Simulation summary

## L12 Pd3Sn, [111] axis strained uniaxially by +0.5%
rev-vdW-DF2 results
volume: 16.1 Å³ per atom
measured: unstrained Pd3Sn (Pm-3m): volume = 15.71 Å³/atom (diffraction)

## VSnS4, sheet
DFT-PBEsol results
density of states within about 0.2 eV of the Fermi level: 0.427 states/eV per atom
spin polarisation near the Fermi level: 51.08 %
largest spin moment on one atom: 0.695 μB

## Mg3GaAlO6 in R3m, rhombohedral, ε = +1.5% along [0001], all other strain components zero
DFT-r2SCAN results
mean electron mass: 0.36 electron masses

## BaSe3 (barium triselenide) in P-421m, tetragonal, biaxial ε_∥ = +2.25%, (001) plane
vdW-DF-cx results
energy relative to the unstrained cell: 6.897 meV/atom
mean in-plane stress, positive in tension: 1.784 GPa